yttrium scandate in R-3, No. 148 by r²SCAN => volume 13 Å³ per atom
indium monosulfide in Fm-3m, No. 225 by r2SCAN+rVV10 => volume 22 Å³ per atom; vs expt.: InS (Pnnm): volume 23.29 Å³/atom (diffraction)
Cr5B6 in Cmmm, No. 65 by GGA-PBEsol => volume 8 Å³ per atom
InHfTe in P4/nmm by r²SCAN => volume 24 Å³ per atom
CaCu2O4 in I41/a by r2SCAN+U => volume 11 Å³ per atom
InSeS in P21/c, No. 14 by r2SCAN+rVV10 => volume 26 Å³ per atom
HfTaC in P3m1, No. 156 by r²SCAN => volume 15 Å³ per atom
NiZnAs in F-43m by GGA-PBEsol => volume 15 Å³ per atom
ScZrTiReOs2 in P4mm by r²SCAN => volume 16 Å³ per atom
ZnCr5S6 in P-31m by r²SCAN => volume 16 Å³ per atom
ThTa3Ni2 in P6/mmm, No. 191 by r²SCAN => volume 19 Å³ per atom
V3CAs in Cmcm, No. 63 by r²SCAN => volume 12 Å³ per atom; vs expt.: volume 12.21 Å³/atom (diffraction)